First-principles data

According to WC, rhombohedral cesium trichlorogermanate in R3m (-0.75% biaxial strain parallel to (0001)) has a volume per atom of 29 Å³ per atom.
According to DFT (r2SCAN), nickel zinc germanide (Ni$_3$Zn$_3$Ge$_2$) in Pmm2 (+3.38% shear, axes [001] and [010]) has a mean nearest-neighbour (NN) spacing of 2.485 Å, a min. Ni–1NN distance of 2.448 Å and a longest Ni–X distance (X = first-shell neighbor) of 2.803 Å.
According to DFT (PBE), TiO$_2$ (titanium(IV) oxide) in P3$_2$21 (+0.8% biaxial strain parallel to (0001)) has a strain perpendicular to the (0001) plane of -1.052 %.
At the HSE06@PBE level, Ge3Si3N8 in P-6 shows a calculated band gap of 4.5 eV.
At the PBE+D3(BJ) level, pseudocubic cadmium indium selenide (-2.4% uniaxial strain parallel to [100]) shows a calculated band gap of 0.9 eV. Experiment gives unstrained CdIn2Se4 (α, P-42m) a band gap of 1.55 eV (indirect, photoconductivity).
At the DFT (PBE) level, the Mn-Ni-Ga-Sn compound MnNi$_2$GaSn in Pnma shows a calculated k-mesh bandgap (can be wider than the actual bandgap, values under 0.1 eV given as 0) of 0.00 eV.
At the DFT (PBEsol) level, yttrium iron aluminum antimonide (Y$_2$Fe$_2$AlSb) in Amm2 shows a ΔE$_f$ of -0.3 eV/atom.
At the DFT (PBE) level, ZrSi$_3$Ge$_4$ in P3m1 (remark: doubtful) shows a near-Fermi-level density of states (DOS, window half-width ≈ 0.2 eV) of 0.157 states/eV per atom.
According to PBEsol+D3(BJ), CdO in P4/nmm has a calculated band gap of 0.0 eV. As measured, CdO (Fm-3m) has an optical gap of 2.5 eV.
At the PBE+D3(BJ) level, BiTeCl in P63mc (+1% biaxial strain in the (0001) plane) shows an energy relative to the unstrained structure of 1.008 meV/atom and a mean in-plane stress (negative in compression) of 0.513 GPa.
According to DFT (PBE), BaS (barium monosulfide) in F$\bar{4}$3m has a volume per atom of 44 Å³ per atom. In experiments on BaS (Fm-3m), the volume is 32.58 Å³/atom (diffraction).
According to DFT (PBE), MgIn$_2$SbP in P6$_3$mc has a ρ of 5.015 g/cm^3, a mean nearest-neighbour (NN) spacing of 2.786 Å, a unit cell dimension a of 4.123 Å, a unit-cell parameter c of 18.30 Å and an average distance from the Mg site to its 6 nearest neighbors of 2.924 Å.
At the DFT (PBE) level, Ag2MnSi in Fm-3m shows a volume per atom of 16 Å³ per atom.
According to PBE0@PBE, K$_3$B$_2$Nb$_3$O$_{12}$ in P31m has a calculated band gap of 5.0 eV.
At the DFT (PBEsol) level, magnesium tin oxide (MgSn$_3$O$_4$) in Amm2 (remark: doubtful) shows a reciprocal of the direction-averaged inverse hole effective mass of 0.985 mₑ.
According to DFT (r2SCAN), K5NaSe3 in P-62m has a ΔE$_f$ of -1.1 eV/atom.
At the PET-OMat-S (machine-learned potential) level, the Au-Ag-In compound AuAg$_2$In in P3m1 shows a shear modulus (VRH average) of 14.05 GPa, an isotropic Young's modulus in the Voigt–Reuss–Hill (VRH) scheme of 39.43 GPa, a second-order elastic constant C$_{11}$ of 70.03 GPa, a second-order elastic constant C$_{12}$ of 56.49 GPa, a second-order elastic constant C$_{13}$ of 73.18 GPa and a second-order elastic constant C$_{33}$ of 126.7 GPa.
At the DFT (PBEsol) level, NbTiO4 in Pc shows a ρ of 5.756 g/cm^3, a mean nearest-neighbour (NN) spacing of 1.987 Å, a unit cell dimension a of 4.801 Å, a b-axis lattice constant of 5.050 Å, a unit-cell parameter c of 4.874 Å and an angle β between the conventional lattice vectors a and c of 90.88 degrees.
According to DFT (PBE), the Pd-Ag-Zn-Al compound PdAg$_2$ZnAl$_4$ in Amm2 has a near-Fermi-level density of states (DOS, window half-width ≈ 0.2 eV) of 0.241 states/eV per atom.
At the DFT (PBEsol) level, rhombohedral KNbO3 in R3m (remark: without LO-TO splitting) shows a maximum zone-center phonon frequency (no LO-TO splitting) of 568 cm⁻¹. Measurements on it find a highest zone-centre phonon of 600 cm⁻¹ (A1(TO) frequency).
According to rigid-ion Morse (force field), Ruddlesden-Popper Sr$_2$ZrO$_4$ in I4/mmm (remark: without LO-TO splitting) has a maximum zone-center phonon frequency (no LO-TO splitting) of 916 cm⁻¹.
According to DFT (PBE), Ga5InN6 in P3m1 (remark: without LO-TO splitting) has a maximum zone-center phonon frequency (no LO-TO splitting) of 693 cm⁻¹.
According to DFT (PBEsol), InGa2BSb4 in Pmm2 has a ρ of 5.791 g/cm^3, a mean nearest-neighbour (NN) spacing of 2.557 Å, a unit cell dimension a of 4.193 Å, a b-axis lattice constant of 4.203 Å, a unit-cell parameter c of 12.24 Å and an average distance from the B site to its 4 nearest neighbors of 2.414 Å.
According to DFT (PBEsol), the Ag-Cu-In compound AgCuIn$_2$ in Pmmm (remark: without LO-TO splitting) has a maximum zone-center phonon frequency (no LO-TO splitting) of 141 cm⁻¹.
At the HSE06@PBE level, SiO$_2$ (silicon(IV) oxide) in C222$_1$ (+2% biaxial strain parallel to (001)) shows a calculated band gap of 7.4 eV. Experimentally, unstrained SiO2 (phase not stated) has a band gap of 8.95 eV.
At the HSE06@PBE level, CsKBrI in P4mm (-1% biaxial strain in the (100) plane) shows a calculated band gap of 4.9 eV.
At the PBE+U level, V$_7$NiO$_{12}$F$_4$ in Cm shows a volume per atom of 11 Å³ per atom.
According to DFT (r2SCAN), Pb2ZrTiO6 in P4mm (+2.4% biaxial strain in the (001) plane) has a reciprocal of the direction-averaged inverse hole effective mass of 0.596 mₑ.
At the DFT (PBEsol) level, vanadium hafnium silicide (V$_2$HfSi) in Fm$\bar{3}$m (uniaxial [001] strain of +3%, laterally clamped) (remark: doubtful) shows a calculated band gap of 0.0 eV.
According to DFT (PBE), copper zinc oxide (CuZnO$_2$) in P3m1 has a near-Fermi-level density of states (DOS, window half-width ≈ 0.4 eV) of 0.615 states/eV per atom, a spin polarisation near the Fermi level of -12.92 % and a maximum local spin moment of 0.234 μ_B.
At the DFT (PBE) level, Y$_4$Sc$_2$InBN$_8$ in Pm shows an average distance from the B site to its 6 nearest neighbors of 2.473 Å.
At the DFT (PBE) level, GeSiN$_2$O in P2$_1$ (+1% biaxial strain parallel to (100)) shows a strain perpendicular to the (100) plane of -0.569 %.